LaNi2Si2 [I4/mmm] | DFT (PBEsol) | volume: 15.9 Å³/atom
face-centered cubic Pt, +0.8% biaxial strain in the (001) plane | DFT (PBE) | theoretical Eg: 0.00 eV; vs lab value: unstrained Pt (Fm-3m): band gap = 0 eV (a metal, no gap)
WSSe [P-3m1], +3% shear strain between [1-100] and [11-20] | GLLB-SC | theoretical direct band gap: 1.993 eV; vs lab value: WSSe (alloy, P63/mmc): optical gap = 1.77 eV (1 layer, micro-photoluminescence peak)
GeSe, two-dimensional structure, +3% biaxial strain in its plane | DFT (PBE) | ΔE vs. the undeformed cell: 10.41 meV per atom | mean in-plane 2D stress (positive = tensile): 1.174 N/m
orthorhombic Pd3Nb2Se8 (palladium niobium selenide) [Pbam], +2% biaxial strain in the (001) plane, other dimensions held | HSE06@PBE | theoretical direct band gap: 1.243 eV
ThCr2Si2-type As2BaPd2 | DFT (PBE) | electronic density of states near the Fermi level (within about 0.2 eV): 0.460 states/eV per atom | Drude plasma energy ħω_p averaged over directions: 4.391 eV | free-carrier plasma energy in the ab plane: 4.110 eV | ωp ∥ c: 4.906 eV | direction-averaged ρλ: 15.75 10⁻¹⁶ Ω m² | ρλ figure of merit for basal-plane transport: 17.50 10⁻¹⁶ Ω m²
tetragonal Pb3SnRu2O9 (lead tin ruthenium oxide) [P4/mmm] | WC | net magnetic moment μ: 0.22 μB per atom
tetragonal Ge5HfSi4 [I-4m2] | SevenNet-0 (machine-learned potential) | lowest optical phonon frequency at Γ (imaginary shown as negative): 24.43 cm⁻¹
trigonal MnVSb2 (manganese vanadium antimonide) [P-3m1] | PET-OMat-S (machine-learned potential) | bulk modulus: 67 GPa
orthorhombic SnPb2S3 (tin lead sulfide) [Immm], +4.5% biaxial strain in the (001) plane | HSE06 hybrid DFT (remark: doubtful: so small a gap may close between the k-points) | theoretical Eg: 0.10 eV
monoclinic Rb2TaNbO6 (rubidium tantalum niobium oxide) [Pm] | PBE0@PBE | theoretical direct band gap: 5.001 eV
rhombohedral CaZnO2 (calcium zinc oxide) [R-3m] | MACE-MPA-0 (machine-learned potential) | bulk modulus: 135 GPa
orthorhombic Nb2CrSi6 (niobium chromium silicide) [C222] | DFT-LDA | electronic density of states near the Fermi level (within about 0.2 eV): 0.423 states/eV per atom
LaGe [Pnma], on the lattice of LaSi | r2SCAN meta-GGA | electronic density of states near the Fermi level (within about 0.2 eV): 0.738 states/eV per atom
tetragonal BiSbTl2 [P4/mmm], on the lattice of In2SbBi | PBE+D3(BJ) | mean nearest-neighbour distance: 3.424 angstrom | mean distance d_avg of the 12 nearest atoms from the Tl site: 3.431 angstrom
trigonal Se [P3_121] | MACE-MPA-0 (machine-learned potential) | G_VRH: 5.09 GPa | Hill-averaged Young's modulus: 13.56 GPa | Poisson's ratio (Voigt–Reuss–Hill average): 0.331; vs lab value: shear modulus = 9.2 GPa (hexagonal, 300 K, Voigt-Reuss-Hill average of measured single-crystal constants), Young's modulus = 23.4 GPa (hexagonal, isotropic average of single-crystal elastic constants, ultrasonics), Poisson's ratio = 0.27 (trigonal, isotropic value calculated from elastic data)
hcp Sr [P63/mmc] | AM05 | volume: 53.8 Å³/atom; vs lab value: Sr (Fm-3m): volume = 56.32 Å³/atom (diffraction)
trigonal Al2AsInP2 [P3m1], +3.38% shear strain between [1-100] and [11-20] | GW (G0W0 from PBE) | theoretical direct band gap: 1.244 eV
trigonal Cd6S5Se [P3m1] | DFT (PBEsol) (remark: doubtful) | static dielectric constant ε0: 10.3
monoclinic Ba2HgZnO4 (barium mercury zinc oxide) [P2], +4.5% biaxial strain in the (100) plane, other dimensions held | DFT (PBE) | average in-plane normal stress (+ tensile, − compressive): 5.297 GPa
cubic LiMn2Se4 (lithium manganese selenide) [Fd-3m] | DFT (PBE) | electronic density of states near the Fermi level (within about 0.4 eV): 0.477 states/eV per atom | spin polarization near the Fermi level: 42.67 % | maximum atom-resolved spin moment: 3.445 μ_B
orthorhombic EuSrNb2O7 (europium strontium niobium oxide) [Cmc2_1] | PBE+U | volume: 14.5 Å³/atom
cubic Ni3N4 (nickel nitride) [Fd-3m] | DFT (PBEsol) | bulk modulus: 271 GPa
cubic Mn3InC (manganese indium carbide) [Pm-3m], on the lattice of Ti3InC | DFT (PBEsol) | mean nearest-neighbour distance: 2.274 angstrom | mean distance d_avg of the 2 nearest atoms from the Mn site: 2.100 angstrom
orthorhombic Hf2TiNbN4 (hafnium titanium niobium nitride) [Cmmm] | DFT (PBEsol) | unit cell dimension a: 6.250 angstrom | lattice constant b: 8.802 angstrom | c-axis lattice parameter: 3.101 angstrom | mass density: 10.78 g/cm3 | mean nearest-neighbour distance: 2.178 angstrom | shortest N–neighbor distance in the first coordination shell: 2.153 angstrom
trigonal C2SiSn [P3m1], +2.4% biaxial strain in the (0001) plane | r2SCAN meta-GGA | hole conductivity effective mass (directional harmonic mean): 0.427 mₑ
trigonal As2K2S6Sn [P-3], +1.5% uniaxial strain along [11-20] | GW (G0W0 from PBE) | theoretical direct band gap: 2.578 eV
CdZnTe2 [Pmc21] | DFT (PBE) | G_VRH: 16.73 GPa | Hill-averaged Young's modulus: 43.92 GPa | Poisson's ratio (Voigt–Reuss–Hill average): 0.313 | vL (polycrystal): 3.346 km s⁻¹ | transverse sound velocity vt of the polycrystalline aggregate: 1.746 km s⁻¹
trigonal LaLuO2S [P3m1], -1.5% biaxial strain in the (0001) plane | DFT (PBE) (remark: without LO-TO splitting) | maximum zone-center phonon frequency (no LO-TO splitting): 669 cm⁻¹
rhombohedral LiAuTa2O6 (lithium gold tantalum oxide) [R3] | GW (G0W0 from PBE) | theoretical Eg: 2.75 eV
rhombohedral PbSSeZn [R3m] | vdW-DF-cx | E_f: -0.64 eV/atom
thortveitite-type In2O7Si2 | DFT (PBEsol) | shortest Si–neighbor distance in the first coordination shell: 1.620 angstrom | distance from silicon to the furthest atom in its first coordination sphere: 1.646 angstrom